| crystal | space group | case | method | result | lab value |
|---|---|---|---|---|---|
| HfTiNi₄ | F4̄3m | - | MS1 | V/N 12.7 Å^3/atom | - |
| TiCu2Al | Fm-3m | -1% biaxial strain in the (110) plane | r2SCAN meta-GGA | V/N 13.2 Å^3/atom | unstrained TiCu2Al (Fm-3m): volume = 13.66 Å³/atom (diffraction) |
| Mg₂Cd₄S₃Se₃ | P3m1 | - | B3PW91 | calculated minimum direct band gap 2.402 eV | - |
| CaCd₃F₈ | Pm3̄m | - | DFT (PBEsol) | E_f -2.62 eV per atom | - |